At the CHGNet 0.3.0+D3(BJ) (machine-learned potential) level, hexagonal zinc telluride (space group P6_3mc, no. 186) (at 2 GPa) (remark: without LO-TO splitting) shows a highest zone-center phonon frequency of 178 cm⁻¹. Experiment gives ZnTe (zinc blende, F-43m) at ambient pressure a highest zone-centre phonon of 177 cm⁻¹ (single crystal, 300 K, off-resonance Raman). At the PBEsol level, Be2Cd3Te5 (space group I-4m2) (remark: without LO-TO splitting) shows a highest zone-center phonon frequency of 443 cm⁻¹. At the SevenNet-0 (machine-learned potential) level, tetragonal Ag3Te2 (space group P4mm, no. 99) (remark: without LO-TO splitting) shows a highest zone-center phonon frequency of 128 cm⁻¹. According to PBEsol, orthorhombic dipotassium ditelluride (space group Pbam, no. 55) (-2.4% biaxial strain parallel to (001)) (remark: without LO-TO splitting) has a highest zone-center phonon frequency of 147 cm⁻¹. According to SevenNet-0 (machine-learned potential), rhombohedral PRhF6 (space group R-3, no. 148) (remark: without LO-TO splitting) has a highest zone-center phonon frequency of 626 cm⁻¹. At the PBEsol level, rhombohedral Bi3GaAl2Rb3H3 (space group R3, no. 146) (remark: without LO-TO splitting) shows a highest zone-center phonon frequency of 1553 cm⁻¹. At the MACE-MPA-0 (machine-learned potential) level, ZrTi2N3 (space group R32) (remark: without LO-TO splitting) shows a highest zone-center phonon frequency of 619 cm⁻¹. At the PBEsol level, tetragonal Zn3Au2Pt (space group P4/mmm, no. 123) (remark: without LO-TO splitting) shows a highest zone-center phonon frequency of 195 cm⁻¹.